{"formula": "CaCdPb", "sg": "P-62m, #189", "xc": "PBEsol", "volume [Å³ per atom]": 27}
{"formula": "Y₂ScBN₄", "sg": "Cm, #8", "xc": "LDA", "volume [Å³ per atom]": 15}
{"formula": "cubic SrF₂", "sg": "Fm-3m, #225", "xc": "PBEsol", "volume [Å³ per atom]": 16, "observed": "volume 16.26 Å³/atom (diffraction)"}
{"formula": "Mo2Cr21C6", "sg": "Fm-3m", "xc": "PBE", "volume [Å³ per atom]": 10}
{"formula": "TaC", "sg": "P6₃/mmc, #194", "case": "NiAs-type starting geometry", "xc": "SevenNet-0 (machine-learned potential)", "volume [Å³ per atom]": 12, "observed": "TaC (Fm-3m): volume 11.04 Å³/atom (diffraction)"}
{"formula": "Ge5Se4Te", "sg": "C2/m", "case": "at 1 GPa", "xc": "LDA", "volume [Å³ per atom]": 22}
{"formula": "InTlTeSe", "sg": "Ima2", "xc": "PBEsol", "volume [Å³ per atom]": 29}
{"formula": "Ni₂Al₅", "sg": "I4/mmm, #139", "case": "uniaxial strain ∥ [110]: +1.2%", "xc": "PBEsol", "volume [Å³ per atom]": 14}
{"formula": "Fe₂Co₃Ni", "sg": "P3m1, #156", "xc": "EAM (force field)", "volume [Å³ per atom]": 11}
{"formula": "wurtzite ZnSe", "xc": "PBE+D3(BJ)", "volume [Å³ per atom]": 23, "observed": "volume 22.39 Å³/atom (diffraction)"}
{"formula": "Na₄Ag₄SeSTe₂", "sg": "I4mm, #107", "case": "+1.2% (001) biaxial strain", "xc": "PBEsol", "volume [Å³ per atom]": 23}
{"formula": "SrZrO2", "sg": "R3m", "xc": "MACE-MPA-0 (machine-learned potential)", "volume [Å³ per atom]": 18}
{"formula": "BNO4", "sg": "P21", "case": "at 15 GPa", "xc": "PET-OMAD-S (machine-learned potential)", "volume [Å³ per atom]": 8}
{"formula": "LaYV₂O₆", "sg": "P4/mmm, #123", "xc": "MACE-MPA-0 (machine-learned potential)", "remark": "not the ground state", "volume [Å³ per atom]": 12}
{"formula": "WMoTe₄", "sg": "P-6m2, #187", "xc": "rVV10", "volume [Å³ per atom]": 27}
{"formula": "Cr₂In", "sg": "I4/mmm, #139", "xc": "PET-MAD-S 1.6 (machine-learned potential)", "volume [Å³ per atom]": 15}